Calculated properties

According to r2SCAN, Zr$_{2}$TiNbGe$_{2}$ (space group P-4m2, No. 115) has a cell volume per atom of 18.4 Å³ per atom.

At the PBEsol+D3(BJ) level, SiSn (space group Cm, No. 8) shows a cell volume per atom of 26.0 Å³ per atom.

At the MACE-MPA-0 (machine-learned potential) level, VGeS$_{4}$ (space group I4$_{1}$md, No. 109) shows a cell volume per atom of 18.9 Å³ per atom.

At the PBEsol level, Nb$_{8}$AgPd$_{3}$ (space group C2/m, No. 12) shows a cell volume per atom of 16.5 Å³ per atom.

At the Stillinger-Weber (force field) level, Cd$_{2}$Hg$_{2}$ZnS$_{5}$ (space group I-4m2, No. 119) (biaxial ε$_{∥}$ = -1.5%, (001) plane) shows a cell volume per atom of 23.5 Å³ per atom.

At the PET-OMAD-S (machine-learned potential) level, In$_{4}$TeN$_{3}$ (space group Pm-3m, No. 221) shows a cell volume per atom of 17.5 Å³ per atom.

In experiments on Na2WO4 (Fd-3m), the volume is 13.59 Å³/atom (298 K, diffraction). According to PET-MAD-S 1.6 (machine-learned potential), Na$_{2}$WO$_{4}$ (space group Fd-3m, No. 227) has a cell volume per atom of 13.3 Å³ per atom.

According to MACE-MPA-0 (machine-learned potential), HfZr$_{2}$TiO$_{8}$ (space group P-42m, No. 111) has a cell volume per atom of 11.2 Å³ per atom.

At the SevenNet-l3i5 (machine-learned potential) level, HfPd$_{3}$Au$_{2}$ (space group Cmmm, No. 65) shows a cell volume per atom of 17.0 Å³ per atom.

Measurements on unstrained InP (F-43m) find a volume of 25.03 Å³/atom (diffraction). According to r2SCAN, wurtzite InP (biaxial ε$_{∥}$ = -0.8%, (11-20) plane) has a cell volume per atom of 25.5 Å³ per atom.

According to HSE06, RbCaCl$_{3}$ (space group Pm-3m, No. 221) has a cell volume per atom of 31.5 Å³ per atom.

According to PBEsol, Mg$_{6}$Ga$_{2}$N (space group Fm-3m, No. 225) has a cell volume per atom of 17.5 Å³ per atom.

At the HSE06 level, PdFeOTe (space group P4/nmm) (remark: doubtful: it relaxed to a cell whose proportions differ from the given one's by over 8%) shows a cell volume per atom of 17.3 Å³ per atom.

According to PET-OMAD-S (machine-learned potential), MgCdZnO$_{3}$ (space group P2$_{1}$/m, No. 11) has a cell volume per atom of 10.7 Å³ per atom.

Experimentally, YSeF (Pnma) has a volume of 21.28 Å³/atom (diffraction). According to r2SCAN, YSeF (space group P4/nmm, No. 129) has a cell volume per atom of 17.7 Å³ per atom.

According to vdW-DF-cx, YFeSi (space group P4/nmm, No. 129) has a cell volume per atom of 17.2 Å³ per atom.